Simulation summary

According to PET-OMat-S (machine-learned potential), NbWMo2 in Cmmm has a bulk elastic modulus of 241 GPa.

According to DFT-PBEsol, antifluorite lithium sulfide in Fm-3m (+2.4% (111) biaxial strain) has a bulk elastic modulus of 36 GPa. In experiments on unstrained Li2S (Fm-3m), the bulk modulus is 41 GPa.

According to DFT-PBEsol, rock-salt niobium carbide has a bulk elastic modulus of 322 GPa. Experimentally, it has a bulk modulus of 311 GPa (NaCl type).

At the SevenNet-0 (machine-learned potential) level, HfV3CN3 in P4mm shows a bulk elastic modulus of 247 GPa.